Computed values

Formula	Space group	System	Functional	Remark	Result	expt.
Zn2GeVAs4	I-42m	on the lattice of Zn2GeSiAs4	r2SCAN	-	mean distance to the nearest neighbour 2.412 Å; mean distance from the V site to its 4 nearest neighbours 2.397 Å	-
TiAg	P4/mmm, No. 123	-	rev-vdW-DF2	-	volume 16.6 Å³ per atom	volume = 17.17 Å³/atom (diffraction)
CrOs3	Pmmn, No. 59	-	HSE06	-	volume 13.2 Å³ per atom	-
Pd3Au2Ga2	C2/m, No. 12	-	r2SCAN	-	lattice constant a 7.482 Å; lattice constant b 4.339 Å; lattice constant c 7.359 Å; density 12.59 g/cm³; mean distance to the nearest neighbour 2.618 Å; β of the conventional cell 109.8 °	-
Pd3Ge4	C2/m	-	r2SCAN	-	volume 17.1 Å³ per atom	-
Y2Fe17	R-3m, No. 166	-	PBEsol+DMFT	-	largest lasting moment of a d shell in the paramagnet 1.321 μB; largest instantaneous moment of a d shell 2.194 μB; mass enhancement of the quasiparticles 2.680	-
Ir3TiAl4	P2/m	on the lattice of Ir3CuAl4	LDA	-	density of states within about 0.2 eV of the Fermi level 0.418 states/eV per atom	-
CrGaB2O6	R-3, No. 148	+2.25% strain along the [0001] axis, no transverse cell relaxation	rSCAN	doubtful	hole mass (harmonic mean over directions) 3.309 m_e	-
alpha-Ta2C	P-3m1	-	MS2	doubtful	mean Fermi velocity 4.295 10⁵ m/s	-
Se	P-1, No. 2	under an applied pressure of 1 GPa	rev-vdW-DF2	-	density 4.695 g/cm³; mean distance to the nearest neighbour 2.372 Å; mean distance from the Se site to its 2 nearest neighbours 2.392 Å	Se (P3121) at ambient pressure: density = 4.819 g/cm³
C12H12Br2Cl2AuN2	P-1	-	r2SCAN+D3(BJ)	-	volume 12.3 Å³ per atom	-
cubic NO2	-	-	MACE-MPA-0+D3(BJ) (machine-learned potential)	-	bulk modulus 11 GPa	NO2 (ionic nitrosonium nitrate, orthorhombic, Pna21): bulk modulus = 45.2 GPa (298 K, Birch-Murnaghan fit, extrapolated to zero pressure, X-ray diffraction compression)
SrMg2Cu	Cmcm, No. 63	-	LDA	doubtful: it includes the strain energy of another functional's geometry	formation energy -0.09 eV per atom	-
PbCdSn2Te4	I4/mmm, No. 139	-	r2SCANh	-	volume 31.6 Å³ per atom	-
TaAs	Cmcm, No. 63	-	PBEsol	-	volume 16.7 Å³ per atom	-
LuIn2	P6/mmm, No. 191	-	PBEsol	-	volume 23.4 Å³ per atom	-